Formula  Symmetry  Case  Functional  Result  observed
Au1 Ge2 La1 Mg1  I$\bar{4}$m2  -  DFT-HSE06  formation energy -0.7 eV/atom  -
Ag1 Au4 In3 Sr4  P1  -  DFT-r2SCAN  computed band gap 0.0 eV  -
Al1 Au3 Pd4  I4/mmm  in the Pd$_4$Zn$_3$Al lattice  r²SCAN+SOC  density of states within about 0.2 eV of the Fermi level 0.231 states/eV per atom  -
rhombohedral BiFeO$_3$  -  ε$_{biax}$ = -2% in the (0001) plane  DFT-r2SCAN  volume 12 Å³/atom  unstrained BiFeO3 (R3c): volume = 12.48 Å³/atom (diffraction)